AgAl₃ (C2/m, no. 12), (001) facet, t_film = 9.9 Å
functional: vdW-DF-cx
remark: doubtful: it includes the strain energy of another functional's geometry
specific surface energy: 1.11 J/m²

RbAuO (I4/mmm), (110) surface, 7.0 Å film
functional: DFT-PBEsol
theoretical minimum direct band gap: 1.529 eV

Ag₂GeS₃ (Cmc2₁, no. 36)
functional: DFT-PBEsol
volume: 21.6 A^3/atom
measured: volume 22.06 Å³/atom (diffraction)

V₂AlC MAX phase, neutral vanadium vacancy, supercell of 32 atoms
functional: DFT-PBE
density of states within about 0.4 eV of the Fermi energy: 0.562 states/eV per atom

WP (P6̄m2, no. 187), O dopant on a P site, 1/18 substitution
functional: DFT-PBEsol
density of states within about 0.4 eV of the Fermi energy: 0.412 states/eV per atom

Ga₃Al₂P₅ (R3m, no. 160)
functional: DFT-PBE
volume: 20.9 A^3/atom

SnZnTe₂ (R3m, no. 160), sheet, 1-layer-thick film
functional: PBE+D3(BJ)
avg. NN distance r_NN: 2.715 Å
distance between the outermost atomic planes: 5.101 Å
cell length a: 4.278 Å

wurtzite GaN (P63mc), (10-10) surface, 11.0 Å film
functional: revPBE+D3(BJ)
theoretical VBM–CBM gap: 1.70 eV
measured: bulk GaN (2H, P63mc): band gap 3.39 eV (300 K)

Zn2SeTe (P3m1), (11-20) surface, 4.2 Å film
functional: r2SCAN+D3(BJ)
IP: 6.04 eV

AuCdSn₈ (C222, no. 21), (010) facet, t_film = 17.7 Å
functional: DFT-PBEsol
WF: 4.05 eV

Sn2TeSSe2 (P2/m), sheet, 1 layer
functional: PBEsol+D3(BJ)
remark: doubtful: it includes the strain energy of another functional's geometry
formation energy from the elements: -0.17 eV/atom

CdHgSe₂ (Pmn2₁, no. 31), (100) facet, t_film = 11.0 Å
functional: DFT-PBE
specific surface energy: 0.16 J/m²